Compound & Symmetry & Method & Remark & Atomic volume [A^3/atom] & measured \\
\hline
rhombohedral AgSb3 & R-3m & PET-OMAD-S (machine-learned potential) & - & 25.5 & - \\
monoclinic Ni5O8 & C2/m & PET-OMat-S (machine-learned potential) & not the ground state & 9.8 & - \\
rhombohedral Ag2BiHg6O12Sb & R-3 & DFT (r2SCAN) & - & 15.8 & - \\
Y4CBiSb & Cmcm & DFT (r2SCAN) & - & 26.2 & - \\
hexagonal GaHf4N2Sn & P-6m2 & DFT (PBEsol) & - & 15.7 & - \\
rhombohedral FeMo3Ta2 & R-3m & SevenNet-0 (machine-learned potential) & - & 16.0 & - \\
BaSr4Ca8 & C2/m & MACE-MPA-0 (machine-learned potential) & - & 47.5 & - \\
monoclinic ordered GeTe0.5S1.5 & C2 & MACE-MPA-0 (machine-learned potential) & - & 28.0 & - \\
tetragonal KNaO6Ta2 & P4/mmm & DFT (r2SCAN) & - & 12.5 & - \\
monoclinic Ge3Hf2Ni4SiTi2 & Cm & hybrid DFT (HSE06) & - & 15.3 & - \\
Mg4CdTe5 & R3m & hybrid DFT (HSE06) & - & 34.0 & - \\
V4Cr5 & C2/m & SevenNet-l3i5 (machine-learned potential) & - & 12.3 & - \\
monoclinic S2Se2TiZr & Cm & rVV10 & - & 23.1 & - \\
orthorhombic Ni3Sr2 & Immm & DFT (r2SCAN) & - & 20.3 & - \\
HfMoO5 & C2/c & DFT (PBEsol) & doubtful: it relaxed to a cell whose proportions differ from the given one's by over 8% & 17.0 & - \\
Li2UF8 & I4/mmm & LDA+U+SOC & - & 11.5 & - \\
cubic Be3CuS4 & P-43m & MACE-MPA-0 (machine-learned potential) & - & 15.5 & - \\
monoclinic CuInSTe & Cc & PET-MAD-S 1.6 (machine-learned potential) & - & 25.3 & - \\
monoclinic Sc3Te8Y & C2 & PET-MAD-S 1.6 (machine-learned potential) & - & 28.2 & - \\
monoclinic LiMgNaTe2 & Cm & DFT (PBEsol) & - & 27.5 & - \\
monoclinic zirconium(IV) telluride (ZrTe2) & C2/m & DFT-LDA & - & 25.6 & - \\
Ba5SrZrO8 & Immm & DFT (r2SCAN) & - & 20.3 & - \\
LaIrAl2 & Cmcm & DFT (r2SCAN) & - & 20.9 & - \\
rhombohedral HInK & R-3m & PET-MAD-S 1.6 (machine-learned potential) & - & 25.9 & - \\
Rb6AsBi & P-6m2 & SCAN+rVV10 & - & 46.2 & - \\
CsCdInP2 & C2/m & MACE-MPA-0+D3(BJ) (machine-learned potential) & - & 30.1 & - \\
orthorhombic CuIr2Ni & Pmm2 & DFT (r2SCAN) & - & 12.9 & - \\
marcasite ruthenium diphosphide & - & OFR2 & - & 14.5 & volume = 14.42 Å³/atom (diffraction) \\
monoclinic C2Nb5 & C2/c & DFT (r2SCAN) & - & 14.8 & - \\
orthorhombic Au5Ta & Amm2 & DFT (PBEsol) & - & 17.0 & - \\
monoclinic MgO6Si2Zn & C2/c & hybrid DFT (HSE06) & - & 11.0 & - \\
hexagonal BaCu2In & P63/mmc & DFT (PBEsol) & - & 24.1 & - \\